DFT results

Experimentally, bulk HfO2 (monoclinic, P21/c) has a smallest direct gap of 5.61 eV (powder, 300 K, diffuse reflectance). When a sheet of HfO2 (P-3m1) (2 layers) is calculated with HSE06@PBE, the calculated direct band gap is 6.773 eV. When the (11-20) surface of CsCd4P3 (R-3m) (8.7 Å film) is calculated with r2SCAN, the calculated direct band gap is 0.871 eV. We ran HSEsol on the (001) surface plane of Mg₄Sb₂O (No. 139) (21.6 Å thick film) and found that its calculated direct band gap is 0.858 eV. We ran LDA (VWN) on a sheet of PbBrI (R3m) (1 layer) and found that its calculated direct band gap is 2.868 eV. We ran HSE06 on the (101̄0) surface plane of wurtzite tin monocarbide (slab thickness 15.4 Å, H-passivated) and found that its calculated direct band gap is 2.463 eV. When a film, in (0001) orientation, of magnesium metastannate (roughly 10 Å in thickness, outermost Mg sites occupied by Cd) is calculated with HSEsol, the calculated direct band gap is 3.564 eV. When the (100) surface of BaCdAsF (P4/nmm) (4.4 Å film) is calculated with PBE0@PBE, the calculated direct band gap is 2.102 eV. We ran HSE06@PBE on a film, in (110) orientation, of cesium hexabromoplatinate(IV) (thickness t ≈ 8 Å (ordered-cell indices), I substitution at the outermost Br sites) and found that its calculated direct band gap is 1.876 eV. In experiments on bulk ZnS (zinc blende, F-43m), the band gap is 3.68 eV (direct, bulk). When the (110) surface plane of zinc-blende ZnS (No. 216) (15.4 Å thick film) is calculated with HSE06@PBE, the calculated direct band gap is 3.344 eV. In experiments on bulk Ta2O5 (Amm2), the band gap is 4.0 eV (powder, diffuse reflectance). We ran PBE0@PBE on the (010) surface plane of ditantalum pentoxide (No. 65) (19.5 Å thick film) and found that its calculated direct band gap is 4.451 eV. We ran HSE06 on the (100) surface of Sc3GaN4 (I4/mmm) (4.5 Å film) and found that its calculated direct band gap is 2.473 eV. When the (010) surface plane of SnGeO₄ (No. 65) (6.6 Å thick film) is calculated with PBE, the calculated direct band gap is 1.216 eV. When the (010) surface plane of Al₄P₂AsSb (No. 8) (8.1 Å thick film) is calculated with PBE+D4, the calculated direct band gap is 1.323 eV. When tetragonal zircon BiVO4 (I41/amd) is calculated with HSE06, the calculated direct band gap is 3.678 eV. Experimentally, GaAlO3 (alloy, R-3c) has a band gap of 6.45 eV (film, XPS energy-loss onset). When the (100) surface plane of GaAlO₃ (No. 31) (6.1 Å thick film) is calculated with HSEsol (remark: doubtful: the cells may differ in a second way, such as a distortion that only some of them made, so their differences needn't come from the stated change), the calculated direct band gap is 4.540 eV. We ran PBEsol on the (112̄0) surface plane of InGaBi₂ (No. 156) (6.9 Å thick film) and found that its calculated direct band gap is 0.690 eV.